Computed values

formula  symmetry  system  theory  remark  result  experiment
MnVTa$_2$  P2/m  -  revPBE  -  mean density of states in a window of roughly ±0.2 eV centred on E$_F$ 0.995 states/eV per atom; ⟨v$_F$⟩ 3.712 10⁵ m/s  -
α-Ga$_4$GeO$_8$  C2/m  +4.5% shear strain between [010] and [001]  HSE06@PBE  -  calculated electronic band gap 4.07 eV  -
Sb$_2$SeTe$_2$  -  2D sheet, +3% biaxial strain in its plane  PET-OMat-S (machine-learned potential)  -  energy difference ΔE with respect to the unstrained lattice 12.05 meV/atom; mean normal membrane stress (tension positive) 1.921 N/m  -
Ga$_2$In$_4$P$_5$As  Pm  -  PET-OMAD-S (machine-learned potential)  -  ΔH$_f$ -0.25 eV atom⁻¹  -
zinc-blende CdS  F-43m  +3% uniaxial strain along [001]  Stillinger-Weber (force field)  -  V/N 25.2 Å3/atom  unstrained CdS (F-43m): volume = 24.81 Å³/atom (diffraction)
ordered ScInSe$_{0.5}$S$_{1.5}$Te  -  2D sheet  RPBE  doubtful  ionisation energy 5.38 eV  -
K2Cu2SeTe  P4mm  -  HSE06  -  calculated electronic band gap 1.52 eV  -
In$_3$O$_4$Cl  P4/mmm  -  PBEsol  -  V/N 15.4 Å3/atom  -
Ga$_2$NAs  P3m1  +3% shear strain between [11-20] and [1-100]  PBE  -  average nearest-neighbour interatomic distance 2.135 angstrom; d$_{min}$(Ga–first shell) 1.964 angstrom; maximum first-shell Ga–neighbour separation r$_{max}$ 2.447 angstrom  -
Ti$_3$Lu$_4$O$_{12}$  R$\bar{3}$  at 4 GPa  PBEsol  -  hole effective mass (harmonic mean over directions) 0.894 m_0  -
CuSc  Pm$\bar{3}$m  on the lattice of ScAg  PBE  -  average nearest-neighbour interatomic distance 2.976 angstrom; ⟨d$_{NN}$⟩ (Cu site, 8-fold coordination) 2.976 angstrom  -
zirconium disulphide (ZrS$_2$)  P6$_3$mc  -  r²SCAN+D3(BJ)  -  mass per unit volume 3.744 g cm⁻³; average nearest-neighbour interatomic distance 2.563 angstrom; unit-cell parameter a 3.672 angstrom; lattice parameter c 11.80 angstrom; ⟨d$_{NN}$⟩ (Zr site, 6-fold coordination) 2.563 angstrom  ZrS2 (hexagonal, P-3m1): density = 3.87 g/cm³